Calculated properties

compound & space group & functional & remark & formation energy [eV per atom] & experiment \\
\hline
Zn2SbTe & Amm2, #38 & MACE-MPA-0 (machine-learned potential) & - & 0.0 & - \\
ordered Mg0.75Zn0.25O & Imm2, #44 & MACE-MPA-0 (machine-learned potential) & - & -2.5 & - \\
GaTiAs & P4/nmm, #129 & r²SCAN+SOC & - & -0.6 & - \\
ordered K0.2Na0.8F & R-3m, #166 & DFT (PBEsol) & - & -2.7 & - \\
Ru2Ni & P-62m & MACE-MPA-0 (machine-learned potential) & - & 0.1 & - \\
Cu2TeI5Br & P1 & r²SCAN+D3(BJ) & - & -0.4 & - \\
TiSnS2Se2 & C2, #5 & PET-OMAD-S (machine-learned potential) & doubtful: it relaxed to a cell whose proportions differ from the given one's by over 8% & -0.6 & - \\
In3Al2P3Sb2 & Imm2 & DFT (PBEsol) & - & -0.2 & - \\
GaFe3Sb2 & P6/mmm, #191 & DFT (LDA) & doubtful: it includes the strain energy of another functional's geometry & 0.0 & - \\
Ni9Ga2Ge & P-3m1 & hybrid DFT (HSE06) & doubtful & -0.3 & - \\
Ir3Cu & Cmmm, #65 & SevenNet-l3i5 (machine-learned potential) & - & 0.1 & - \\
Sn2NiBa & R-3m, #166 & hybrid DFT (HSE06) & - & -0.5 & - \\
NbTaTi2Ge4As4 & I4mm, #107 & r²SCAN+SOC & - & -0.5 & - \\
Ga6CuZn2Ti3 & C2/m, #12 & DFT (LDA) & doubtful: it includes the strain energy of another functional's geometry & -0.4 & - \\
M'-yttrium tantalate & P2/c, #13 & r²SCAN+rVV10 & doubtful: it includes the strain energy of another functional's geometry & -3.7 & formation enthalpy = -2067 kJ/mol (M' monoclinic, powder, 298 K, oxide melt solution calorimetry with literature oxide enthalpies) \\
NiCaC2 & Amm2, #38 & DFT (r2SCAN) & - & -0.3 & - \\
In3B2As4Sb & R3m & hybrid DFT (HSE06) & doubtful: it includes the strain energy of another functional's geometry & 0.2 & - \\
LiIrS2 & P63/mmc & TPSS & doubtful: it includes the strain energy of another functional's geometry & -0.6 & - \\
eta-AuSn4 & Ccce & optB88-vdW & doubtful: it includes the strain energy of another functional's geometry & 0.0 & AuSn4 (η, Aea2): formation enthalpy = -38.7 kJ/mol, or -0.0802 eV/atom (273 K) \\
NbCu & P4/mmm & RPA@r²SCAN & - & 0.1 & - \\
Au5Ta & P-62m, #189 & r²SCAN+SOC & - & -0.1 & - \\
GaIr2Y2 & Immm, #71 & SevenNet-0 (machine-learned potential) & - & -0.9 & - \\
In4Ca2SiGe3 & Cm, #8 & DFT (PBEsol) & - & -0.3 & - \\
WSnZn2Mg2O8 & C2/m, #12 & DFT (r2SCAN) & - & -2.1 & - \\